DFT results

Task: estimate the revTPSS result for chalcopyrite copper iron disulfide.
Answer: volume 17.7 Å³ per atom
Experiment gives it a volume of 18.22 Å³/atom (diffraction).

Q: What does HSE give for antifluorite dipotassium selenide?
A: The volume is 38.1 Å³ per atom.
As measured, it has a volume of 37.69 Å³/atom (diffraction).

Q: What does r2SCAN+D4 give for dimercury difluoride (HgF) in I4/mmm?
A: The volume is 18.2 Å³ per atom.
Experiment gives it a volume of 18.25 Å³/atom (diffraction).

Task: estimate the revPBE+D3 result for vacancy-ordered double perovskite cesium hexabromostannate(IV).
Answer: volume 36.8 Å³ per atom